Simulation summary

Mg4AlGa3As4O4 (space group P1, triclinic) / PBEsol (remark: doubtful) / mean clamped-ion dielectric constant: 8.537 / zero-frequency electronic refractive index (directional average): 2.922
NaBrCl2 (space group P6_3/mmc, hexagonal) / r²SCAN / mean clamped-ion dielectric constant: 3.074 / zero-frequency electronic refractive index (directional average): 1.753 / birefringence (ne − no): 0.738
MgZn3Si2O8 (space group Cm) / PBEsol / mean clamped-ion dielectric constant: 4.112 / zero-frequency electronic refractive index (directional average): 2.028
Ca2ZnAsSb (space group Cmc2_1, orthorhombic) / r²SCAN (remark: doubtful) / mean clamped-ion dielectric constant: 10.29 / zero-frequency electronic refractive index (directional average): 3.208
NaCl-type TlBr / SOGGA / mean clamped-ion dielectric constant: 5.497 / zero-frequency electronic refractive index (directional average): 2.345 / birefringence (ne − no): 0.000; vs measured: TlBr (Pm-3m): electronic permittivity 5.34 (290 K), refractive index 2.35 (at 5000 nm)
BaScGeF (space group P4/nmm, tetragonal), -1% isotropic strain within the (110) plane / r²SCAN (remark: doubtful) / mean clamped-ion dielectric constant: 8.060 / zero-frequency electronic refractive index (directional average): 2.839
Sb3AsNb4O16 (space group P1) / r2SCAN+D3(BJ) / mean clamped-ion dielectric constant: 5.130 / zero-frequency electronic refractive index (directional average): 2.265
MgZnHfO4 (space group Cm) / r2SCAN+D3(BJ)-ATM / mean clamped-ion dielectric constant: 3.519 / zero-frequency electronic refractive index (directional average): 1.876
Li2AgAuSnS4 (space group I222, orthorhombic) / PBEsol (remark: doubtful) / mean clamped-ion dielectric constant: 7.416 / zero-frequency electronic refractive index (directional average): 2.723
HfSnO4 (space group Pnc2, orthorhombic) / PBEsol / mean clamped-ion dielectric constant: 4.716 / zero-frequency electronic refractive index (directional average): 2.172
CsCaCl3 (space group P4/mbm) / PBEsol / mean clamped-ion dielectric constant: 2.847 / zero-frequency electronic refractive index (directional average): 1.687 / birefringence (ne − no): 0.002; vs measured: CsCaCl3 (Pm-3m): refractive index 1.603 (at 589 nm)
BaAlGaTe4 (space group P-42m, tetragonal) / LDA (remark: doubtful) / mean clamped-ion dielectric constant: 8.515 / zero-frequency electronic refractive index (directional average): 2.918
BaAl2Se4 (space group Cccm, orthorhombic) / r²SCAN / mean clamped-ion dielectric constant: 4.680 / zero-frequency electronic refractive index (directional average): 2.163
ScBiO3 (space group Cc) / r²SCAN / mean clamped-ion dielectric constant: 5.266 / zero-frequency electronic refractive index (directional average): 2.295
CsVOBrCl3 (space group P1, triclinic), +2% isotropic strain within the (100) plane / PBEsol (remark: doubtful) / mean clamped-ion dielectric constant: 3.602 / zero-frequency electronic refractive index (directional average): 1.898
Na5InO4 (space group C2/m) / GAM (remark: doubtful) / mean clamped-ion dielectric constant: 3.438 / zero-frequency electronic refractive index (directional average): 1.854
Cu3NbSeTe3 (space group R3m) / PBEsol+U / mean clamped-ion dielectric constant: 8.706 / zero-frequency electronic refractive index (directional average): 2.951
Li2CaSi (space group F-43m) / PBEsol (remark: doubtful) / mean clamped-ion dielectric constant: 15.00 / zero-frequency electronic refractive index (directional average): 3.873
Na2SnO3 (space group C2/c, monoclinic) / r²SCAN / mean clamped-ion dielectric constant: 2.893 / zero-frequency electronic refractive index (directional average): 1.701
Cs6OTe2 (space group P-3m1, trigonal) / r²SCAN / mean clamped-ion dielectric constant: 4.033 / zero-frequency electronic refractive index (directional average): 2.008 / birefringence (ne − no): 0.005
CsRbHgGeSe4 (space group I-4, tetragonal) / r²SCAN / mean clamped-ion dielectric constant: 5.677 / zero-frequency electronic refractive index (directional average): 2.383
GaAl2BP4 (space group R3m, rhombohedral), +2.4% isotropic strain within the (0001) plane / r²SCAN (remark: doubtful) / mean clamped-ion dielectric constant: 8.829 / zero-frequency electronic refractive index (directional average): 2.971
Rb2LuInI6 (space group Fm-3m, cubic) / HLE16 / mean clamped-ion dielectric constant: 3.137 / zero-frequency electronic refractive index (directional average): 1.771 / birefringence (ne − no): 0.000
Lu3Y2GaN6 (space group P-6m2, hexagonal), at the lattice parameters of Sc3Y2GaN6 / GAM / mean clamped-ion dielectric constant: 6.766 / zero-frequency electronic refractive index (directional average): 2.601